- Zn6HgS6Se (R3m, no. 160): r2SCAN+rVV10 volume 20.6 Å3/atom
- indium phosphide (Cmc21, no. 36): r2SCAN volume 25.7 Å3/atom; vs experiment: InP (F-43m): volume = 25.03 Å³/atom (diffraction)
- h-magnesium oxide (P63/mmc, no. 194), (11-20) plane strained biaxially by -1.5%: r2SCAN volume 10.8 Å3/atom; vs experiment: unstrained MgO (Fm-3m): volume = 9.35 Å³/atom (300 K, diffraction)
- RbYTe2 (P-3m1, no. 164): PBEsol volume 36.4 Å3/atom
- SrAuO2 (C2/m, no. 12): PBEsol volume 15.5 Å3/atom
- In5GaNP4As (R3, no. 146): LC-ωPBE volume 22.1 Å3/atom
- YHBr2 (P63/mmc, no. 194): HSE06+D3(BJ) volume 21.1 Å3/atom
- Ca2Sn2AsP (P4mm): optB88-vdW volume 27.3 Å3/atom
- Zr6Zn4InSn (I4/mmm, no. 139): HSE06 volume 19.6 Å3/atom
- AsSeCl (P3m1): r2SCAN+D3(BJ) volume 23.9 Å3/atom
- MnCu (P4/mmm): PBEsol volume 11.7 Å3/atom
- ZrNi6Al (P4/mmm, no. 123), (110) plane strained biaxially by -3%: EAM (force field) volume 12.1 Å3/atom